{"formula": "W4Se5Te3", "sg": "P3m1", "case": "-3.6% biaxial strain in the (0001) plane, other dimensions held", "xc": "PET-OMAD-S+D3(BJ) (machine-learned potential)", "E_strained − E_unstrained [meV/atom]": 42.26, "mean in-plane stress σ_∥ (positive = tensile) [GPa]": -9.928}
{"formula": "SnGe5", "sg": "Imm2", "xc": "PBEsol", "calculated bandgap energy [eV]": 0.0}
{"formula": "Sn2Pb3Si3", "sg": "P3m1", "xc": "PBE", "remark": "doubtful", "DOS near E_F (about ±0.2 eV) [states/eV per atom]": 0.329}
{"formula": "ScTlS2", "sg": "P63/mmc", "case": "+3.6% shear strain between [0001] and [1-100]", "xc": "LDA", "calculated lowest direct band-gap energy E_dir [eV]": 1.538}
{"formula": "IrCoNiAl3", "sg": "P3m1", "xc": "SCAN", "remark": "doubtful: it includes the strain energy of another functional's geometry", "heat of formation [eV per atom]": -0.9}
{"formula": "Pt2PdNiSi4", "sg": "Pm", "xc": "PBE", "DOS near E_F (about ±0.2 eV) [states/eV per atom]": 0.283}
{"formula": "SrMgCl4", "sg": "Cmc21", "xc": "PBE", "remark": "doubtful", "orientationally averaged effective hole mass (harmonic average) [m0]": 2.737}
{"formula": "K2PdC2", "sg": "P-3m1", "case": "+2.4% uniaxial strain along [0001], other dimensions held", "xc": "PBE", "calculated lowest direct band-gap energy E_dir [eV]": 1.554, "measured": "unstrained K2PdC2 (P-3m1): smallest direct gap 2.55 eV (powder, diffuse reflectance)"}
{"formula": "Ni3Si2", "sg": "P-6m2", "xc": "PBEsol", "calculated density [g/cm³]": 6.592, "mean nearest-neighbour (NN) spacing [Å]": 2.278, "cell parameter a [Å]": 3.760, "unit cell dimension c [Å]": 4.779, "average distance from the Ni site to its 11 nearest neighbors [Å]": 2.439, "measured": "Ni3Si2 (orthorhombic, Cmc21): density 6.71 g/cm³ (calculated from X-ray lattice constants)"}
{"formula": "CaHgH3", "sg": "R3c", "xc": "WC", "remark": "doubtful: it includes the strain energy of another functional's geometry", "heat of formation [eV per atom]": -0.1}
{"formula": "ordered Na0.75Li0.25S", "sg": "P-3m1", "case": "ε_biax = +2.4% in the (0001) plane, all other strains zero", "xc": "PBE", "remark": "doubtful", "orientationally averaged effective hole mass (harmonic average) [m0]": 1.202}
{"formula": "δ′-dititanium nitride", "case": "biaxially strained by -3% in the (001) plane", "xc": "optB88-vdW", "density of states at the Fermi level [states/eV per atom]": 0.351}
{"formula": "Cd2ZnTe3", "sg": "I-4m2", "case": "biaxially strained by -1% in the (001) plane", "xc": "PBE", "E_strained − E_unstrained [meV/atom]": 1.053, "mean in-plane stress σ_∥ (positive = tensile) [GPa]": -0.460}
{"formula": "CaPbAl4Te8", "sg": "P422", "xc": "PET-MAD-S 1.6 (machine-learned potential)", "Hill shear modulus [GPa]": 13.51, "VRH Young's modulus [GPa]": 34.98, "elastic stiffness constant C11 [GPa]": 36.32, "elastic stiffness constant C12 [GPa]": 25.56, "elastic stiffness constant C13 [GPa]": 15.87, "elastic stiffness constant C33 [GPa]": 73.26}
{"formula": "ordered WS0.75Se1.25", "sg": "P3m1", "case": "biaxially strained by -2% in the (0001) plane", "xc": "HSE06@PBE", "calculated bandgap energy [eV]": 1.4}
{"formula": "tin disulfide", "case": "freestanding sheet", "xc": "PBE", "in-plane ⟨Y_2D⟩ [N/m]": 81.89}